DFT results

BaCuTeF (P4/nmm) by r2SCAN-L -> energy of formation -2.06 eV per atom
SrBi2Nb2O9 (Cmc21) by revPBE -> computed band gap 2.84 eV [measured: band gap = 3.43 eV (orthorhombic)]
Cu2ZnSnSe4 (I-42m) by r2SCAN+D4 -> volume 22.8 Å³ per atom [measured: volume = 22.93 Å³/atom (diffraction)]
calomel (HgCl) by optB88-vdW -> energy of formation -0.67 eV per atom [measured: formation enthalpy = -265.4 kJ/mol for Hg2Cl2 (298 K)]
Nb$_{2}$CAs MAX phase by rev-vdW-DF2 (remark: without LO-TO splitting) -> top optical phonon 612 cm⁻¹
Ag2 K1 S3 Sb1 (P-1), r2SCAN-optimized structure by G₀W₀@HSE06 -> computed least direct gap 3.08 eV
C14 TiCr$_{2}$ (P6$_{3}$/mmc) by r2SCAN, Reuss's bound at 300 K -> bulk modulus 206 GPa [measured: bulk modulus = 159 GPa (C14)]
Sr2Bi2O5 (Pnma) by HSE06, corrected for spin-orbit coupling -> computed band gap 3.22 eV
AlSb (F-43m) by r2SCANh -> Debye temperature 303 K [measured: Debye temperature = 292 K]
B1 H4 Li1 (Pnma) by DFT (r2SCAN) -> computed band gap 7.59 eV
marcasite-type RuAs$_{2}$ by rVV10 -> volume 17.8 Å³ per atom [measured: volume = 16.61 Å³/atom (diffraction)]
Na2 O13 Ti6 (C2/m) by PBE0 -> computed band gap 5.47 eV [measured: band gap = 3.5 eV (powder)]
cementite (Fe$_{3}$C) by DFT (r2SCAN) -> spin moment of Fe 2.45 μB
chalcopyrite ZnGeP$_{2}$ (I-42d) by hybrid DFT (HSE06) (remark: the highest polar mode's) -> TO phonon at Γ 402 cm⁻¹
delafossite AgInO2 (R-3m) by HSEsol -> computed band gap 1.64 eV [measured: band gap = 2.0 eV]
NaClO3 (P213) by revPBE+D3 -> static permittivity 5.3 [measured: static permittivity = 5.28 (298 K, at 1 kHz)]
Ga4 Ge1 Pb4 S12 (P-42$_{1}$c) by PBE0 -> energy of formation -0.69 eV per atom
AuBe5-type ZrNi5 (F-43m) by DFT (PBE) -> spin moment of Zr 0.02 μB, spin moment of Ni 0.28 μB
Bi3(TeO6)(BO3) (P63) by hybrid DFT (HSE06) -> computed least direct gap 4.24 eV
olivine Co$_{2}$SiO$_{4}$ by revPBE (remark: in its own antiferromagnetic order) -> net moment 0.00 μB per atom
ferroelectric Sn$_{2}$P$_{2}$S$_{6}$ by hybrid DFT (HSE06) (remark: it relaxed far from the starting structure) -> energy of formation -0.39 eV per atom
L12 ScAl$_{3}$ by MS2 -> volume 17.0 Å³ per atom
L12 Pd$_{3}$Pb by DFT (r2SCAN) -> volume 16.9 Å³ per atom [measured: volume = 16.16 Å³/atom (diffraction)]
KF (Fm-3m) by BLYP -> lattice constant a 5.460 Å [measured: a = 5.34 Å (rock-salt, powder X-ray diffraction)]